With DFT-PBE, we obtain for ZrN (space group P63/mmc) ((10-10)-plane biaxial strain: +2.25%, cell clamped out of plane) a density of states N(E) averaged over approximately E_F ± 0.2 eV of 0.302 states/eV per atom, a strain-induced change in total energy of 21.45 meV per atom and a mean in-plane stress (negative in compression) of 12.12 GPa.
With PET-OMat-S (machine-learned potential), we obtain for CoNiCu2 (space group P3m1) a Hill-averaged shear modulus G_H of 65.27 GPa, an aggregate Young's modulus Y (VRH) of 173.3 GPa, an elastic constant C11 of 271.8 GPa, an elastic constant C12 of 138.7 GPa, an elastic constant C13 of 97.63 GPa and an elastic constant C33 of 296.1 GPa.
With GLLB-SC, we obtain for a 2D slab of SbInSe2Te a theoretical energy gap of 0.56 eV.
With DFT-r2SCAN, we obtain for MnFe2PtNi12 (space group R-3m) a net magnetic moment μ of 1.18 μB per atom.
When CuNbO3 (C2/m) is measured, the smallest direct gap is 2.09 eV (powder, diffuse reflectance). Calculations on CuNbO3 (space group R-3c) with HSE03 yield a theoretical minimum direct band gap of 1.129 eV.
In experiments on Mo (Im-3m), the volume is 15.57 Å³/atom (diffraction). Calculations on Mo with DFT-PBE yield an average volume per atom of 15.9 Å^3/atom.
Calculations on HfIr2NiSi4 (space group Pm) (+1.6% biaxial strain in the (010) plane) with PET-MAD-S 1.6 (machine-learned potential) yield a strain-induced change in total energy of 5.180 meV per atom and a mean in-plane stress (negative in compression) of 3.474 GPa.
Experiment gives unstrained ZrO2 (tetragonal, P42/nmc) a band gap of 5.8 eV. Calculations on tetragonal ZrO2 (biaxially strained by +3% in the (110) plane) with GW (G₀W₀@PBE) yield a theoretical energy gap of 5.41 eV.
Calculations on Sn2Pt2S7Se (space group P3m1) (-0.75% biaxial strain in the (0001) plane) with PBE+D3(BJ) yield a CBM effective mass of 0.40 m0.
Calculations on GeSiO4 (space group P63mc) with revPBE+D3(BJ) yield an average volume per atom of 19.1 Å^3/atom.
With DFT-PBE, we obtain for ZrSiC2 (space group P3m1) (ordered P3m1 structure with 12% unlike-atom pairs) a crystallographic density D_x of 4.436 g cm⁻³, a nearest-neighbor distance averaged over all atoms of 2.003 Å, a cell parameter a of 3.330 Å and a length of lattice vector c of 22.35 Å.
With DFT (LDA), we obtain for Ge11Sn (space group Cm) (remark: doubtful: it includes the strain energy of another functional's geometry) a ΔH_f of 0.02 eV atom⁻¹.